{"compound": "ordered Ti0.5Zr0.5C", "space_group": "#141", "system": "constrained to the HfZrC2 lattice", "method": "WC", "electronic DOS in a window of about ±0.2 eV centered on the Fermi energy [states/eV per atom]": 0.161}
{"compound": "TaSiC2", "space_group": "P-4m2", "method": "r²SCAN+SOC", "electronic DOS in a window of about ±0.2 eV centered on the Fermi energy [states/eV per atom]": 0.218}
{"compound": "ScLiGe", "space_group": "P63mc", "method": "DFT-PBEsol", "electronic DOS in a window of about ±0.2 eV centered on the Fermi energy [states/eV per atom]": 0.253, "G_VRH [GPa]": 61.82, "Young's modulus (Voigt–Reuss–Hill average) [GPa]": 144.8, "second-order elastic constant C11 [GPa]": 158.6, "second-order elastic constant C12 [GPa]": 32.60, "second-order elastic constant C13 [GPa]": 39.54}
{"compound": "TiNbB", "space_group": "P3m1", "method": "DFT (r2SCAN)", "electronic DOS in a window of about ±0.2 eV centered on the Fermi energy [states/eV per atom]": 0.684, "average electron speed at the Fermi level [10⁵ m/s]": 2.826, "G_VRH [GPa]": 69.70, "Young's modulus (Voigt–Reuss–Hill average) [GPa]": 179.3, "second-order elastic constant C11 [GPa]": 310.7, "second-order elastic constant C12 [GPa]": 72.30}
{"compound": "zirconium tantalum carbide (ZrTa2C3)", "space_group": "#164", "method": "DFT-PBEsol", "electronic DOS in a window of about ±0.2 eV centered on the Fermi energy [states/eV per atom]": 0.285, "directionally averaged bare plasma frequency [eV]": 6.311, "ω_p (basal plane) [eV]": 6.271, "intraband plasma frequency ω_p (E ∥ c) [eV]": 6.391, "ρ_0λ averaged over transport directions [10⁻¹⁶ Ω m²]": 9.930, "ρλ perpendicular to the c-axis [10⁻¹⁶ Ω m²]": 10.04}
{"compound": "L12 LaPd3", "method": "DFT (LDA)", "electronic DOS in a window of about ±0.2 eV centered on the Fermi energy [states/eV per atom]": 0.237}
{"compound": "Nb3Os", "space_group": "Pm-3n", "system": "on the lattice of Mo3Os", "method": "DFT-PBEsol", "electronic DOS in a window of about ±0.2 eV centered on the Fermi energy [states/eV per atom]": 0.617}
{"compound": "lithium indium germanide (LiIn2Ge)", "space_group": "#225", "method": "DFT (r2SCAN)", "electronic DOS in a window of about ±0.2 eV centered on the Fermi energy [states/eV per atom]": 0.514, "average electron speed at the Fermi level [10⁵ m/s]": 6.807}
{"compound": "rocksalt ScSb", "space_group": "#225", "method": "AM05", "electronic DOS in a window of about ±0.2 eV centered on the Fermi energy [states/eV per atom]": 0.185, "average electron speed at the Fermi level [10⁵ m/s]": 6.859, "G_VRH [GPa]": 36.99, "Young's modulus (Voigt–Reuss–Hill average) [GPa]": 94.68, "second-order elastic constant C11 [GPa]": 169.5, "second-order elastic constant C12 [GPa]": 22.76}
{"compound": "La3ScN", "space_group": "Pm-3m", "method": "DFT-PBEsol", "electronic DOS in a window of about ±0.2 eV centered on the Fermi energy [states/eV per atom]": 1.065, "G_VRH [GPa]": 34.64, "Young's modulus (Voigt–Reuss–Hill average) [GPa]": 87.44, "second-order elastic constant C11 [GPa]": 106.0, "second-order elastic constant C12 [GPa]": 38.93, "second-order elastic constant C44 [GPa]": 35.39}
{"compound": "hcp Hf", "space_group": "#194", "system": "at 3 gigapascals", "method": "WC", "electronic DOS in a window of about ±0.2 eV centered on the Fermi energy [states/eV per atom]": 0.789, "average electron speed at the Fermi level [10⁵ m/s]": 3.498}
{"compound": "CrB-type CaSi", "space_group": "#63", "system": "at 8 gigapascals", "method": "DFT-PBE", "electronic DOS in a window of about ±0.2 eV centered on the Fermi energy [states/eV per atom]": 0.443}
{"compound": "Nb2AlC MAX phase", "system": "+1.2% uniaxial deformation along [0001]", "method": "DFT (LDA)", "electronic DOS in a window of about ±0.2 eV centered on the Fermi energy [states/eV per atom]": 0.404}
{"compound": "CsCl-type RuSi", "space_group": "Pm-3m", "system": "+1.5% uniaxial strain along [110], other dimensions held", "method": "DFT-PBEsol", "remark": "doubtful", "electronic DOS in a window of about ±0.2 eV centered on the Fermi energy [states/eV per atom]": 0.129}
{"compound": "CsCl-type ZrOs", "method": "DFT-PBEsol", "electronic DOS in a window of about ±0.2 eV centered on the Fermi energy [states/eV per atom]": 0.240, "G_VRH [GPa]": 105.3, "Young's modulus (Voigt–Reuss–Hill average) [GPa]": 273.2, "second-order elastic constant C11 [GPa]": 386.8, "second-order elastic constant C12 [GPa]": 144.3, "second-order elastic constant C44 [GPa]": 95.76}
{"compound": "Rh-Ru compound RhRu", "space_group": "#156", "system": "constrained to the RhCu lattice", "method": "DFT-PBEsol", "electronic DOS in a window of about ±0.2 eV centered on the Fermi energy [states/eV per atom]": 0.939, "average electron speed at the Fermi level [10⁵ m/s]": 5.147, "directionally averaged bare plasma frequency [eV]": 8.180, "ω_p (basal plane) [eV]": 8.835, "intraband plasma frequency ω_p (E ∥ c) [eV]": 6.681, "ρ_0λ averaged over transport directions [10⁻¹⁶ Ω m²]": 4.791}
{"compound": "CaF2-type PtAl2", "system": "biaxially strained by +4.5% in the (110) plane", "method": "DFT-PBEsol", "electronic DOS in a window of about ±0.2 eV centered on the Fermi energy [states/eV per atom]": 0.401, "average electron speed at the Fermi level [10⁵ m/s]": 9.454, "directionally averaged bare plasma frequency [eV]": 7.690, "ρ_0λ averaged over transport directions [10⁻¹⁶ Ω m²]": 8.498, "mean in-plane stress (negative in compression) [GPa]": 4.985}
{"compound": "Ca-Sn compound CaSn", "space_group": "#63", "method": "DFT (LDA)", "electronic DOS in a window of about ±0.2 eV centered on the Fermi energy [states/eV per atom]": 0.534}
{"compound": "Li2AuIn", "space_group": "F-43m", "method": "DFT-PBEsol", "electronic DOS in a window of about ±0.2 eV centered on the Fermi energy [states/eV per atom]": 0.302, "average electron speed at the Fermi level [10⁵ m/s]": 10.65, "G_VRH [GPa]": 22.28, "Young's modulus (Voigt–Reuss–Hill average) [GPa]": 59.88, "second-order elastic constant C11 [GPa]": 74.00, "second-order elastic constant C12 [GPa]": 58.89}
{"compound": "B2 MgLa", "space_group": "#221", "system": "+2% uniaxial deformation along [001], cell otherwise fixed", "method": "DFT (r2SCAN)", "electronic DOS in a window of about ±0.2 eV centered on the Fermi energy [states/eV per atom]": 1.045, "average electron speed at the Fermi level [10⁵ m/s]": 3.365, "directionally averaged bare plasma frequency [eV]": 3.498, "ω_p (basal plane) [eV]": 3.447, "intraband plasma frequency ω_p (E ∥ c) [eV]": 3.598, "ρ_0λ averaged over transport directions [10⁻¹⁶ Ω m²]": 16.14}
{"compound": "platinum silicide (Pt2Si)", "space_group": "#139", "system": "+2.25% shear deformation between [100] and [001]", "method": "RPBE", "electronic DOS in a window of about ±0.2 eV centered on the Fermi energy [states/eV per atom]": 0.258, "average electron speed at the Fermi level [10⁵ m/s]": 10.33, "elastic strain energy [meV atom⁻¹]": 1.439, "τ_shear [GPa]": 1.248}
{"compound": "rocksalt ZrN", "space_group": "#225", "system": "biaxially strained by +3.6% in the (001) plane", "method": "DFT-PBE", "electronic DOS in a window of about ±0.2 eV centered on the Fermi energy [states/eV per atom]": 0.354, "average electron speed at the Fermi level [10⁵ m/s]": 9.527, "directionally averaged bare plasma frequency [eV]": 8.325, "ω_p (basal plane) [eV]": 8.149, "intraband plasma frequency ω_p (E ∥ c) [eV]": 8.667, "ρ_0λ averaged over transport directions [10⁻¹⁶ Ω m²]": 6.999, "lab value": "ZrN (Fm-3m): plasma energy = 8.08 eV (film, Drude-Lorentz fit to a published dielectric function), plasma energy = 7.35 eV (film, 295 K, Drude-Lorentz fit to published optical spectra), plasma energy = 8.07 eV (film, 295 K, Drude-Lorentz fit to published optical spectra)"}
{"compound": "C15 SrRh2", "method": "MS2", "electronic DOS in a window of about ±0.2 eV centered on the Fermi energy [states/eV per atom]": 0.979}
{"compound": "palladium sulfide (PdS)", "space_group": "#194", "system": "constrained to the NiS lattice", "method": "DFT-PBEsol", "electronic DOS in a window of about ±0.2 eV centered on the Fermi energy [states/eV per atom]": 0.361, "average electron speed at the Fermi level [10⁵ m/s]": 4.707, "directionally averaged bare plasma frequency [eV]": 5.097, "ω_p (basal plane) [eV]": 4.125, "intraband plasma frequency ω_p (E ∥ c) [eV]": 6.626, "ρ_0λ averaged over transport directions [10⁻¹⁶ Ω m²]": 12.63}
{"compound": "LaCdGe", "space_group": "P63mc", "method": "DFT (r2SCAN)", "electronic DOS in a window of about ±0.2 eV centered on the Fermi energy [states/eV per atom]": 0.688}
{"compound": "PtCu", "space_group": "I41/amd", "method": "WC", "electronic DOS in a window of about ±0.2 eV centered on the Fermi energy [states/eV per atom]": 0.797, "average electron speed at the Fermi level [10⁵ m/s]": 2.867}
{"compound": "CsCl-type MgRh", "method": "DFT-PBE", "electronic DOS in a window of about ±0.2 eV centered on the Fermi energy [states/eV per atom]": 0.650, "average electron speed at the Fermi level [10⁵ m/s]": 5.815}
{"compound": "zirconium titanium carbide (ZrTi2C3)", "space_group": "#164", "method": "WC", "electronic DOS in a window of about ±0.2 eV centered on the Fermi energy [states/eV per atom]": 0.152}
{"compound": "Ti2VCN2", "space_group": "#107", "method": "DFT (LDA)", "electronic DOS in a window of about ±0.2 eV centered on the Fermi energy [states/eV per atom]": 0.433}
{"compound": "AuCu3-type YIn3", "space_group": "Pm-3m", "system": "+1% biaxial strain in the (001) plane", "method": "DFT (r2SCAN)", "electronic DOS in a window of about ±0.2 eV centered on the Fermi energy [states/eV per atom]": 0.421, "average electron speed at the Fermi level [10⁵ m/s]": 7.601, "directionally averaged bare plasma frequency [eV]": 6.437, "ω_p (basal plane) [eV]": 6.295, "intraband plasma frequency ω_p (E ∥ c) [eV]": 6.713, "ρ_0λ averaged over transport directions [10⁻¹⁶ Ω m²]": 11.48}
{"compound": "LaGe2", "space_group": "I4/mmm", "method": "DFT-PBEsol", "electronic DOS in a window of about ±0.2 eV centered on the Fermi energy [states/eV per atom]": 0.511, "average electron speed at the Fermi level [10⁵ m/s]": 6.152}
{"compound": "Nb-Ir-Cu compound Nb2IrCu", "space_group": "#25", "system": "constrained to the Mo2IrCu lattice", "method": "DFT-PBEsol", "electronic DOS in a window of about ±0.2 eV centered on the Fermi energy [states/eV per atom]": 0.746, "average electron speed at the Fermi level [10⁵ m/s]": 3.801, "directionally averaged bare plasma frequency [eV]": 5.228, "ρ_0λ averaged over transport directions [10⁻¹⁶ Ω m²]": 8.677}